Simulation summary

We ran PET-OMat-S (machine-learned potential) on trigonal Ta3Mo3Ga2C4 (space group P3m1) and found that its atomic volume is 12.9 A^3/atom. We ran rigid-ion Morse (force field) on Sr2SnZrO6 (space group Pmm2) (at 4 GPa) (remark: doubtful) and found that its atomic volume is 13.6 A^3/atom. We ran PBEsol on Be2C (space group Fm-3m) and found that its atomic volume is 6.8 A^3/atom. In the lab, Be2C (Fm-3m) shows a volume of 6.77 Å³/atom (diffraction). When Mn6Rh2Zn5 (space group I-42m) is calculated with PBE, the atomic volume is 14.2 A^3/atom. We ran PET-OMat-S (machine-learned potential) on orthorhombic NiIn3 (space group Immm) and found that its atomic volume is 21.8 A^3/atom. We ran GFN1-xTB (tight binding) on trigonal InGa2P2As (space group P3m1) (pressure: 6 GPa) and found that its atomic volume is 22.0 A^3/atom. When rhombohedral HfTa4W2C7 (space group R3m) (-1.5% (0001) biaxial strain) is calculated with PBEsol, the atomic volume is 10.7 A^3/atom. When trigonal thallium thiogallate (space group P3m1) is calculated with MACE-MPA-0+D3(BJ) (machine-learned potential), the atomic volume is 24.7 A^3/atom. When BP (space group P-6m2) is calculated with LDA, the atomic volume is 15.4 A^3/atom. Measurements on BP (F-43m) find a volume of 11.68 Å³/atom (diffraction). When HfGeO4 (space group Cmmm) is calculated with PET-OMat-S (machine-learned potential), the atomic volume is 11.3 A^3/atom. In the lab, HfGeO4 (I41/a) shows a volume of 10.34 Å³/atom (diffraction). We ran PBEsol on monoclinic In4Sb3I3 (space group P2/m) (-0.75% (001) biaxial strain) and found that its atomic volume is 32.8 A^3/atom. We ran PBE on HgZnTe2 (space group P3m1) (+0.5% uniaxial strain along [0001]) and found that its atomic volume is 33.5 A^3/atom.